BAlN₂ in P4̄m2, -1.5% (001) biaxial strain by r²SCAN => conduction-band effective mass 0.41 m_0
Sc₂In₂AlN₅ in R3m by PBE => conduction-band effective mass 0.41 m_0
cubic SrF₂ by LDA => average volume per atom 15 Å3/atom [experiment: volume 15.54 Å³/atom (diffraction)]
PbGeMo₂Te₆ in R3, +3% (0001) biaxial strain by LDA (VWN) => net magnetic moment μ 0.4 Bohr magnetons per atom
TiW in Cmmm by PBE => longest W bond length in the first coordination shell 2.773 Å
BaAl₂B₂O₇ in R32, -3% (0001) biaxial strain by PBEsol (remark: doubtful) => hole effective mass (harmonic mean over directions) 5.450 m_0
Li₃As in P6₃/mmc by GW (G₀W₀@PBE) => calculated smallest direct gap 2.708 eV
TaMoSe₃Te in P3m1, ε_[11̄00] = -1%, uniaxial by LDA => density of states within about 0.2 eV of the Fermi energy 0.608 states/eV per atom
AlNbO4 in P-4m2 by SevenNet-0 (machine-learned potential) => average volume per atom 10 Å3/atom
SrNi₃Cr₄O₁₂ in Im3̄ by PBE+U => average volume per atom 10 Å3/atom
Sc₂InAlO₆ in P6̄m2 by PBEsol => calculated band-gap energy 2.5 eV
MnAs in P6₃/mmc, initialized in the P63/mmc phase by PBEsol => formation enthalpy -0.2 eV atom⁻¹ [experiment: formation enthalpy -57.3 kJ/mol (kaneite, single crystal, 298.15 K)]
ordered NiSi₀.₂₅Ge₀.₇₅ in Pm, +3% (001) biaxial strain, out-of-plane dimension fixed by MACE-MPA-0 (machine-learned potential) => energy difference ΔE with respect to the unstrained lattice 21.94 meV/atom, mean in-plane normal stress in the tension-positive convention 8.124 GPa
Fe6CuNi in P4/mmm by MACE-MPA-0 (machine-learned potential) => Hill shear modulus 48.83 GPa, polycrystalline Young's modulus (Hill) 133.8 GPa, single-crystal elastic constant C11 273.4 GPa, single-crystal elastic constant C12 65.49 GPa, single-crystal elastic constant C13 172.1 GPa, single-crystal elastic constant C33 188.3 GPa
HfZrSe₃Te, nanosheet, in-plane strain: +1%, biaxial by PBEsol => calculated band-gap energy 0.0 eV
Hf3ZrO8 in P-42m, +2.4% biaxial strain in the (001) plane by PBE => energy difference ΔE with respect to the unstrained lattice 21.27 meV/atom, mean in-plane normal stress in the tension-positive convention 12.30 GPa
Co2CuAl3 in C2/m, -1.2% biaxial strain in the (001) plane by EAM (force field) (remark: doubtful: it relaxed to a cell whose proportions differ from the given one's by over 8%) => average volume per atom 14 Å3/atom
GaTe, nanosheet, in-plane strain: +1.5%, biaxial by HSE06@PBE => calculated band-gap energy 2.1 eV
Ga3PAs2 in Cm, +1% uniaxial strain along [010] by PBEsol => calculated band-gap energy 0.4 eV
InGaAlP3 in P3m1, on the lattice of InGaAlAs3 by PBEsol => average distance from each atom to its closest neighbor 2.474 Å, ⟨d⟩ from the P site to its 4 NNs 2.518 Å
Ba₂HfZrTe₆ in P3̄m1 by PET-OMat-S (machine-learned potential) => average volume per atom 35 Å3/atom
Bi in P4/nmm by MACE-MPA-0 (machine-learned potential) => total-energy difference E − E_R3̄m 22.06 meV/atom
RbNiP₃O₉ in R3 by MACE-MPA-0 (machine-learned potential) => single-crystal elastic constant C44 34.92 GPa, ν_VRH 0.191, aggregate compressional wave velocity VP 5.177 km/s, S-wave velocity of the polycrystalline material 3.201 km/s, Debye characteristic temperature from elastic data 420.1 K
hexagonal CsMgCl₃, ε_[0001] = +1.5%, uniaxial by PET-MAD-S 1.6 (machine-learned potential) => average volume per atom 29 Å3/atom